Calculated properties

Cd<sub>3</sub>SeTe<sub>2</sub> (Imm2), (010) plane strained biaxially by -1.5% / WC / hole mass (harmonic mean over directions): 0.140 m_e / energy relative to the unstrained cell: 2.901 meV/atom / mean in-plane stress, positive in tension: -0.955 GPa
2H-tungsten diselenide, (0001) plane strained biaxially by +0.5% / PBE+D3(BJ) / hole mass (harmonic mean over directions): 0.806 m_e / energy relative to the unstrained cell: 0.667 meV/atom / mean in-plane stress, positive in tension: 1.145 GPa [expt.: WSe2 (2H (Bernal-stacked) bilayer, P63/mmc): hole mass = 0.38 m_e (few layers, 2 layers, scanning SET compressibility)]
Zn<sub>10</sub>SSe<sub>8</sub>Te (Cm), (001) in-plane biaxial strain of -3%, no out-of-plane cell relaxation / PBEsol (remark: doubtful) / hole mass (harmonic mean over directions): 0.279 m_e
Al<sub>3</sub>AsP<sub>2</sub> (P3m1) / r2SCAN / hole mass (harmonic mean over directions): 0.335 m_e
sinoite (disilicon dinitride oxide), (100) plane strained biaxially by +2% / r2SCAN / hole mass (harmonic mean over directions): 2.345 m_e
cadmium dolomite (MgCdC<sub>2</sub>O<sub>6</sub>), +3.6% [1-100]/[0001] shear strain / GLLB-SC (remark: doubtful) / hole mass (harmonic mean over directions): 3.675 m_e
elpasolite Cs<sub>2</sub>KInF<sub>6</sub> (Fm-3m), +4.5% [110]/[001] shear strain / PBEsol (remark: doubtful) / hole mass (harmonic mean over directions): 2.354 m_e
Hf<sub>3</sub>ZrO<sub>8</sub> (Pmm2), (010) plane strained biaxially by +3% / PBE (remark: doubtful) / hole mass (harmonic mean over directions): 1.279 m_e
β-sodium disulfide, at 2 gigapascals / PBEsol / hole mass (harmonic mean over directions): 0.870 m_e
CdSn<sub>5</sub>S<sub>6</sub> (Pm) / r2SCAN+rVV10 / hole mass (harmonic mean over directions): 0.330 m_e
GaAlN2 (P3m1), +3% biaxial strain in the (0001) plane, other dimensions held / PBEsol / hole mass (harmonic mean over directions): 0.582 m_e / energy relative to the unstrained cell: 28.28 meV/atom / mean in-plane stress, positive in tension: 12.94 GPa
orthorhombic magnesium silicon nitride, (010) plane strained biaxially by +1% / PBEsol / hole mass (harmonic mean over directions): 1.415 m_e / energy relative to the unstrained cell: 1.780 meV/atom / mean in-plane stress, positive in tension: 2.809 GPa
Li<sub>2</sub>CaGeO<sub>4</sub> (lithium calcium germanate) (I-42m), (001) plane strained biaxially by -1% / PBE (remark: doubtful) / hole mass (harmonic mean over directions): 1.834 m_e
NaSbTe2 (R-3m), +2.4% uniaxial strain along [0001] / PBE+D3(BJ) (remark: doubtful) / hole mass (harmonic mean over directions): 0.643 m_e
ScGeBi<sub>3</sub>S<sub>7</sub> (P3m1) / GLLB-SC / hole mass (harmonic mean over directions): 1.285 m_e
Al<sub>3</sub>PAs<sub>2</sub> (P3m1) / LDA / hole mass (harmonic mean over directions): 0.307 m_e / shear modulus (Hill average): 42.79 GPa / Young's modulus (Hill average): 108.9 GPa / elastic constant C11: 145.3 GPa / elastic constant C12: 51.49 GPa
Li2TaNbO6 (R3) / PBE / hole mass (harmonic mean over directions): 2.098 m_e
AlGaO3 (R3c), +2.4% biaxial strain in the (0001) plane / PBE / hole mass (harmonic mean over directions): 1.902 m_e / energy relative to the unstrained cell: 16.01 meV/atom / mean in-plane stress, positive in tension: 11.12 GPa
anti-Ruddlesden–Popper Ba<sub>4</sub>As<sub>2</sub>O (I4/mmm), (100) plane strained biaxially by +1.6% / PBEsol / hole mass (harmonic mean over directions): 0.257 m_e / energy relative to the unstrained cell: 4.774 meV/atom / mean in-plane stress, positive in tension: 1.454 GPa
Cu<sub>3</sub>TeS<sub>3</sub>Cl (R3m) / WC / hole mass (harmonic mean over directions): 0.829 m_e
Pb<sub>2</sub>TiZrO<sub>6</sub> (Pmm2) / optB88-vdW (remark: doubtful) / hole mass (harmonic mean over directions): 0.545 m_e
CdZn<sub>3</sub>Se<sub>2</sub>Te<sub>2</sub> (Pm), at 0.5 gigapascals / PBEsol (remark: doubtful) / hole mass (harmonic mean over directions): 0.458 m_e
Pb<sub>3</sub>HgS<sub>4</sub> (P3m1) / r2SCAN / hole mass (harmonic mean over directions): 0.694 m_e
Y<sub>2</sub>HfSiO<sub>7</sub> (Cm), +1% uniaxial deformation along [001], cell otherwise fixed / PBE (remark: doubtful) / hole mass (harmonic mean over directions): 1.681 m_e
Sr<sub>3</sub>HfTi<sub>2</sub>O<sub>9</sub> (P4/mmm), uniaxially strained by +2.4% along [001] / PBE / hole mass (harmonic mean over directions): 1.633 m_e
orthorhombic barium bromide (Pnma) / PBE (remark: doubtful) / hole mass (harmonic mean over directions): 0.902 m_e
Sn<sub>2</sub>ZrHfO<sub>6</sub> (R3m) / PBEsol / hole mass (harmonic mean over directions): 0.892 m_e / shear modulus (Hill average): 50.08 GPa / Young's modulus (Hill average): 132.4 GPa / elastic constant C11: 235.7 GPa / elastic constant C12: 122.8 GPa
SnSiO4 (C2), +3% biaxial strain in the (100) plane, other dimensions held / vdW-DF-cx / hole mass (harmonic mean over directions): 1.675 m_e
Ag<sub>2</sub>LiCl<sub>2</sub>Br (P3m1), (0001) in-plane biaxial strain of +3%, no out-of-plane cell relaxation / GLLB-SC (remark: doubtful) / hole mass (harmonic mean over directions): 1.278 m_e
elpasolite CLLC (Fm-3m), +1.5% [001]/[110] shear strain / r2SCAN (remark: doubtful) / hole mass (harmonic mean over directions): 1.875 m_e
bixbyite yttrium oxide / mBJ (remark: doubtful) / hole mass (harmonic mean over directions): 3.734 m_e
LiAuClI (Pmm2) / PBE+D3(BJ) (remark: doubtful) / hole mass (harmonic mean over directions): 0.496 m_e